Calculated properties

BaSrCu2 [#123]
functional: PET-MAD-S 1.6 (machine-learned potential)
bulk modulus: 26 GPa

Y2AgSi [#225]
functional: r²SCAN
elastic constant C44: 42.11 GPa
Poisson's ratio (Hill average): 0.313
longitudinal speed of sound in a polycrystal: 4.633 km/s
transverse speed of sound in a polycrystal: 2.417 km/s
elastic Debye temperature: 284.6 K

BeHgMgTe3 [#44]
functional: MACE-MPA-0 (machine-learned potential)
bulk modulus: 44 GPa

HfSTe [#12]
functional: HSE
density of states within about 0.2 eV of the Fermi level: 0.083 states/eV per atom

LiScAuAl [#216]
functional: PET-MAD-S 1.6 (machine-learned potential)
lowest optical phonon at the zone centre (negative if imaginary): 167.6 cm⁻¹

ZnIn2SnN4 [#121]
functional: LDA
remark: without LO-TO splitting
highest zone-center phonon: 614 cm-1

WC-type NbN [P-6m2]
functional: GGA-PBEsol
density of states within about 0.4 eV of the Fermi level: 0.158 states/eV per atom
Drude plasma energy (mean over directions): 1.653 eV
Drude plasma energy (in the basal plane): 1.765 eV
resistivity times mean free path, ρλ (mean over directions): 57.03 10⁻¹⁶ Ω m²
resistivity times mean free path, ρλ (in the basal plane): 51.01 10⁻¹⁶ Ω m²
resistivity times mean free path, ρλ (along c): 74.64 10⁻¹⁶ Ω m²
experiment: NbN (Fm-3m): plasma energy = 10.6 eV (film, ellipsometry)

Ti2MoAl5 [Pmmm]
functional: HSE
volume: 15.5 Å³/atom